SrS₃ (010) surface (Aea2), 4.0 Å thick
functional: LDA
calculated smallest direct gap: 1.370 eV

KBaSb (11-20) surface (P6₃/mmc), 11.9 Å thick
functional: HSE
calculated smallest direct gap: 0.628 eV

In2GeS (I-42d), (110) surface, 6.3 Å film
functional: r²SCAN
calculated smallest direct gap: 0.695 eV

Li₂SrAsH (Cmcm)
functional: SCAN
calculated smallest direct gap: 1.943 eV

In3Ga2P4Sb (Cm), (010) surface, 6.2 Å film
functional: TM
calculated smallest direct gap: 0.728 eV

WMoTe₄ (Cmm2)
functional: rVV10
calculated smallest direct gap: 0.980 eV

MgHg2ZnTe4 (R3m), (11-20) surface, 9.0 Å film
functional: HLE16
calculated smallest direct gap: 1.666 eV

Cd3S2Se (Cc), (010) surface, 3.6 Å film
functional: BLYP+D3
calculated smallest direct gap: 2.092 eV

WMo₄S₁₀ (Cm)
functional: BEEF-vdW
calculated smallest direct gap: 1.356 eV
lab value: Mo0.8W0.2S2 (alloy, P63/mmc): optical gap 1.82 eV (monolayer, PL emission energy, photoluminescence)

InGa₂Sb₃ (110) surface (Cmc2₁), 13.0 Å thick
functional: r²SCAN+rVV10
calculated smallest direct gap: 1.069 eV

Al₂O₃ (010) surface (P2₁/c), 6.0 Å thick
functional: rSCAN
calculated smallest direct gap: 4.511 eV
lab value: bulk Al2O3 (α, R-3c): band gap 8.8 eV (direct)

K₂ThAu₂Te₄ (100) surface (C2/m), 8.1 Å thick
functional: HSE
calculated smallest direct gap: 1.081 eV

KIrSe₂ (R-3m)
functional: HSE
calculated smallest direct gap: 2.139 eV
hole mass (harmonic mean over directions): 0.892 m_e

Ca₆SeTe₅ (010) surface (C2/m), 19.8 Å thick
functional: HISS
calculated smallest direct gap: 2.460 eV

BeCdSe₂ (010) surface (Pmc2₁), 20.9 Å thick
functional: HSE
calculated smallest direct gap: 2.602 eV

zircon-type ScVO₄ (110) surface, 12.0 Å thick
functional: r²SCAN
calculated smallest direct gap: 2.870 eV
lab value: bulk ScVO4 (I41/amd): optical gap 3.49 eV (77 K, lowest band of the luminescence excitation spectrum)

MgCdS₂, thin film exposing the (010) face, approximately 13 Å thick, with Sn on the outermost Mg sites
functional: GGA-PBEsol
calculated smallest direct gap: 1.543 eV

Rb₂H₂Te (010) surface (C2/c), 5.9 Å thick
functional: SCAN+rVV10
calculated smallest direct gap: 2.534 eV

ZrS₂IBr (P-1), atomically thin sheet, 2L
functional: HSE06+D3
calculated smallest direct gap: 2.377 eV

MgMoN₂ (P6₃/mmc)
functional: r²SCAN+D3(BJ)
calculated smallest direct gap: 1.794 eV

Cu₂InAlTe₄ (100) surface (I-4), 9.1 Å thick
functional: GGA-PBEsol
calculated smallest direct gap: 0.906 eV

Ba₂Bi₂O₂Te₃ (C2/m)
functional: HSE
calculated smallest direct gap: 1.763 eV
hole mass (harmonic mean over directions): 0.315 m_e

CdAs₂ (100) surface (P2₁/c), 9.6 Å thick
functional: HSE
calculated smallest direct gap: 1.198 eV

SrCaHgAs₂ (110) surface (Cmc2₁), 12.7 Å thick
functional: r²SCAN
calculated smallest direct gap: 0.862 eV

GaAlSeS (P-3m1), atomically thin sheet, 2L
functional: HISS
calculated smallest direct gap: 3.812 eV

AuGeP₂ (110) surface (I-42d), 7.8 Å thick
functional: HSE
calculated smallest direct gap: 0.499 eV

MgAgCl₃ (010) surface (P2₁/m), 13.0 Å thick
functional: HISS
calculated smallest direct gap: 5.048 eV

Ba₄SbTe₂Br (100) surface (I4/mmm), 3.4 Å thick
functional: GW (G0W0@r²SCAN)
calculated smallest direct gap: 2.790 eV

Hg₂ZnTe₃ (I-4m2)
functional: HSE
calculated smallest direct gap: 0.512 eV

Y₄Zr₃O₁₂ (0001) surface (R-3), 8.8 Å thick
functional: HSE
calculated smallest direct gap: 6.159 eV

Sc₃InGaN₅ (Imm2)
functional: r²SCAN
calculated smallest direct gap: 1.528 eV

MgZn2Se3 (I-4m2)
functional: HSE
calculated smallest direct gap: 2.678 eV